Computed values

cubic Y2Mo2O7 in Fd-3m, substitutional Sr on the Y site (Sr_Y), 1/8 substitution / DFT-HSE06 / density of states within about 0.4 eV of the Fermi energy: 0.017 states/eV per atom / net μ_spin per cell: 15 μ_B / maximum local spin moment: 1.301 μ_B
monoclinic W3Si5C8 in Cm / HSE12 / density of states within about 0.4 eV of the Fermi energy: 0.133 states/eV per atom
CoAl2TeO8 in Cmmm, neutral Co-on-Al antisite, 24-atom cell / DFT-PBEsol / density of states within about 0.4 eV of the Fermi energy: 0.274 states/eV per atom / spin polarisation near the Fermi level: -35.88 % / net μ_spin per cell: 2.001 μ_B / maximum local spin moment: 0.529 μ_B
cubic Co in Fm-3m / BLYP / density of states within about 0.4 eV of the Fermi energy: 1.152 states/eV per atom / spin polarisation near the Fermi level: -68.30 % / maximum local spin moment: 1.675 μ_B; vs experiment: Co (cubic close-packed (fcc), nanocrystalline, Fm-3m): ordered moment = 1.8 μB (film, 21.6 nm, for Co, 300 K, SQUID magnetometry)